Calculated properties

Crystal & Symmetry & Case & Method & Remark & Highest-frequency Γ mode without LO–TO splitting [cm⁻¹] & experiment \\
\hline
tetragonal Na$_{2}$SnPbI$_{6}$ & P4/mmm & - & PET-MAD-S 1.6 (machine-learned potential) & without LO-TO splitting & 129 & - \\
monoclinic hafnium germanate (HfGeO$_{4}$) & C2/m & - & GGA-PBEsol & without LO-TO splitting & 909 & - \\
zinc-blende AlAs & F-43m & +1.5% uniaxial strain along [111] & GGA-PBEsol & without LO-TO splitting & 351 & unstrained AlAs (zinc blende, F-43m): highest zone-centre phonon 363 cm⁻¹ (Raman) \\
monoclinic ordered Ga$_{2}$Se$_{1.5}$Te$_{1.5}$ & C2 & - & PET-OMAD-S (machine-learned potential) & without LO-TO splitting & 245 & - \\
Cr₂AlNbSe₆ & R3 & - & PET-OMat-S (machine-learned potential) & without LO-TO splitting & 280 & - \\
hexagonal ordered Si$_{0.5}$Sn$_{0.5}$ & P6$_{3}$mc & +1% (0001) biaxial strain, out-of-plane dimension fixed & CHGNet 0.3.0 (machine-learned potential) & without LO-TO splitting & 303 & - \\
orthorhombic TiMo & Cmmm & +3.38% shear, axes [100] and [010] & EAM (force field) & doubtful: it relaxed to a cell whose proportions differ from the given one's by over 8%; without LO-TO splitting & 294 & - \\
cubic MgGe$_{2}$TeO$_{6}$ & Fm$\bar{3}$m & - & SevenNet-l3i5 (machine-learned potential) & without LO-TO splitting & 865 & - \\
rock-salt PbTe & Fm-3m & +1.5% uniaxial strain along [111] & CHGNet 0.3.0 (machine-learned potential) & without LO-TO splitting & 27 & unstrained PbTe (rock salt, Fm-3m): highest zone-centre phonon 18 cm⁻¹ (5 K, optical spectroscopy) \\
ordered AlTe$_{0.25}$Se$_{0.5}$S$_{0.25}$ & - & sheet, uniaxial strain ε$_{yy}$ = +2%, y in-plane and ⊥ shortest lattice vector & GGA-PBEsol & without LO-TO splitting & 452 & - \\
trigonal GeBi$_{4}$Te$_{7}$ & P$\bar{3}$m1 & -2.25% axial strain along [1$\bar{1}$00] at fixed cross-section & rVV10 & without LO-TO splitting & 143 & - \\
Cs2PbSnI6 & Pmc21 & - & LDA & without LO-TO splitting & 135 & - \\
alpha-tin monoxide & - & (001) biaxial strain, ε = +2% & LDA & without LO-TO splitting & 438 & - \\
ordered AlSe$_{0.5}$S$_{0.5}$ & - & sheet, in-plane ε$_{xx}$ = ε$_{yy}$ = +2% & MACE-MPA-0 (machine-learned potential) & without LO-TO splitting & 413 & - \\
tetragonal PbZnO$_{2}$ & P4/nmm & +3% (001) biaxial strain, out-of-plane dimension fixed & PBE+D3(BJ) & without LO-TO splitting & 432 & - \\
rhombohedral MoSTe & R3m & +3% (0001) biaxial strain, out-of-plane dimension fixed & PET-OMAD-S+D3(BJ) (machine-learned potential) & without LO-TO splitting & 395 & - \\
cubic CoAl$_{3}$ & Pm$\bar{3}$m & - & SevenNet-l3i5 (machine-learned potential) & without LO-TO splitting & 417 & - \\
monoclinic HfGe$_{2}$Si$_{3}$N$_{8}$ & C2 & - & GGA-PBEsol & without LO-TO splitting & 936 & - \\
trigonal ordered AlTe$_{0.25}$Se$_{0.25}$S$_{0.5}$ & P3m1 & - & PET-MAD-S 1.6+D3(BJ) (machine-learned potential) & without LO-TO splitting & 458 & - \\
tetragonal cupric oxide (CuO) & P4$_{2}$/mmc & +4.5% shear, axes [110] and [001] & GGA-PBE & without LO-TO splitting & 515 & unstrained CuO (monoclinic (tenorite), C2/c): highest zone-centre phonon 625 cm⁻¹ (powder, 300 K, Raman spectroscopy) \\
rhombohedral ordered Cd$_{0.5}$Zn$_{0.5}$Se & R3m & - & r²SCAN & without LO-TO splitting & 227 & - \\
Zn2SeS & P3m1 & -1% uniaxial strain along [11-20] & GGA-PBEsol & without LO-TO splitting & 331 & - \\
tetragonal scandium phosphate (ScPO$_{4}$) & I$\bar{4}$ & - & revPBE+D3(BJ)-ATM & without LO-TO splitting & 1005 & - \\
hexagonal silicon carbide (SiC) & P6$_{3}$/mmc & under 8 GPa & vdW-DF2 & without LO-TO splitting & 1013 & SiC (3-layer polytype, F-43m) at ambient pressure: highest zone-centre phonon 795 cm⁻¹ (Raman) \\